DFT results

According to MACE-MPA-0+D3(BJ) (machine-learned potential), In4SSe3 (space group P3m1, #156) (-0.5% [1-100] uniaxial strain) has a cell volume per atom of 29.4 Å³ per atom.

Experiment gives NaMgF3 (Pnma) a volume of 11.15 Å³/atom (4 K, diffraction). At the SevenNet-l3i5 (machine-learned potential) level, NaMgF3 (space group Cmcm) shows a cell volume per atom of 11.4 Å³ per atom.

At the r2SCAN level, half-Heusler HfNiSi shows a cell volume per atom of 15.8 Å³ per atom.

When SrSi2 (I41/amd) is measured, the volume is 22.63 Å³/atom (diffraction). At the PET-OMat-S (machine-learned potential) level, beta-SrSi2 (space group I41/amd) shows a cell volume per atom of 23.0 Å³ per atom.

At the PBE level, C2Si3 (space group Imm2, #44) (P = 20 GPa) shows a cell volume per atom of 10.7 Å³ per atom.

At the PBE+D3(BJ) level, Mo3S6Se2W (space group Cm, #8) shows a cell volume per atom of 17.9 Å³ per atom.

At the MACE-MPA-0 (machine-learned potential) level, HfO4V (space group P-421m, #113) (+2% (001) biaxial strain) shows a cell volume per atom of 11.8 Å³ per atom.

According to MACE-MPA-0 (machine-learned potential), Ge2PdPt3Si2 (space group Pm, #6) has a cell volume per atom of 15.9 Å³ per atom.

At the PET-OMat-S+D3(BJ) (machine-learned potential) level, Al3As5In2 (space group R3m, #160) (-3% (0001) biaxial strain) shows a cell volume per atom of 23.9 Å³ per atom.

At the PBEsol level, Al7Ga (space group Cmmm, #65) (-3% [010] uniaxial strain) shows a cell volume per atom of 16.2 Å³ per atom.

At the PBE+D3(BJ) level, HfSe4Sn (space group C2/m, #12) (+3.6% (100) biaxial strain) shows a cell volume per atom of 26.2 Å³ per atom.

According to rev-vdW-DF2, CrTaTe4 (space group P2/m, #10) (spins antiparallel between neighbouring (001) planes) has a cell volume per atom of 26.6 Å³ per atom.

According to PET-MAD-S 1.6 (machine-learned potential), InNbO2S2 (space group Cmmm) has a cell volume per atom of 16.5 Å³ per atom.

According to PBE, InN5Sc4 (space group R-3m, #166) has a cell volume per atom of 11.8 Å³ per atom.

As measured, CuAlO2 (R-3m) at ambient pressure has a volume of 10.04 Å³/atom (diffraction). At the r2SCAN+D3(BJ) level, CuAlO2 (space group I4mm) (at 8 GPa) shows a cell volume per atom of 11.1 Å³ per atom.

According to SevenNet-0 (machine-learned potential), ZrW3TiC5 (space group R3m) (-1.2% biaxial strain in the (0001) plane) has a cell volume per atom of 10.9 Å³ per atom.

According to SevenNet-l3i5 (machine-learned potential), CNa6S (space group P-6m2, #187) has a cell volume per atom of 21.3 Å³ per atom.

Experimentally, K3Sb (Fm-3m) at ambient pressure has a volume of 38.29 Å³/atom (diffraction). According to LDA, cubic K3Sb (space group Fm-3m) (at 3 GPa) has a cell volume per atom of 30.1 Å³ per atom.

At the MACE-MPA-0 (machine-learned potential) level, O4TiW (space group I-4m2, #119) (remark: doubtful: it relaxed to a cell whose proportions differ from the given one's by over 8%) shows a cell volume per atom of 12.7 Å³ per atom.

At the PET-OMat-S (machine-learned potential) level, Fe3Ni5Pt2 (space group C2/m, #12) (+3% (001) biaxial strain) shows a cell volume per atom of 12.4 Å³ per atom.

According to PBE, Nb5O12 (space group C2) (-0.8% biaxial strain in the (100) plane) has a cell volume per atom of 16.8 Å³ per atom.

According to PBEsol, Fe2Ni (space group C2/m, #12) (+0.5% (001) biaxial strain) has a cell volume per atom of 10.9 Å³ per atom.

As measured, ZnTe (F-43m) has a volume of 28.22 Å³/atom (diffraction). According to LDA, ZnTe (space group P6422) has a cell volume per atom of 24.7 Å³ per atom.

In experiments on Al2LaZn2 (I4/mmm), the volume is 20.29 Å³/atom (diffraction). At the SevenNet-l3i5 (machine-learned potential) level, Al2LaZn2 (space group P-3m1, #164) shows a cell volume per atom of 22.5 Å³ per atom.